Simulation summary

| compound | symmetry | system | measured | functional | result |
|---|---|---|---|---|---|
| Ag₃In | #65 | - | Ag3In (Pm-3m): volume = 17.79 Å³/atom (diffraction) | DFT (PBE) | volume 19.8 Å^3/atom |
| MnCo₂NiAl₄ | #47 | ordered variant in P4/mmm | - | DFT (PBE) | calculated band gap Eg 0.00 eV |